Simulation summary

[DFT (PBE)] Nb5CrSn5 (space group Immm): volume per atom = 20.3 Å³ per atom
[revTPSS] Hg3SiTe (space group Pmmm) (remark: doubtful): density of states within about 0.2 eV of the Fermi energy = 0.279 states/eV per atom
[PET-MAD-S 1.6 (machine-learned potential)] cubic ZrPtGe (space group F-43m): polycrystalline longitudinal elastic wave velocity v_l = 4.585 km/s, polycrystalline transverse sound velocity = 2.282 km/s, θ_D^el = 282.7 K
[DFT (PBEsol)] NiO (space group P63/mmc): volume per atom = 10.0 Å³ per atom [measured: NiO (Fm-3m): volume = 9.12 Å³/atom (diffraction)]
[DFT (PBE)] rock-salt ScBi (space group Fm-3m): K_0 = 59 GPa
[GFN1-xTB (tight binding)] trigonal Al2PAs (space group P3m1), [11-20] axis strained uniaxially by +1%: volume per atom = 21.6 Å³ per atom
[DFT (PBEsol)] monoclinic cobalt tantalate (CoTa2O6) (space group C2/m), -0.8% biaxial strain parallel to (001): volume per atom = 11.9 Å³ per atom [measured: unstrained CoTa2O6 (P42/mnm): volume = 11.43 Å³/atom (diffraction)]
[AM05] TaNb3C2N2 (space group C2/m), +1.5% biaxial strain in the (100) plane: volume per atom = 11.0 Å³ per atom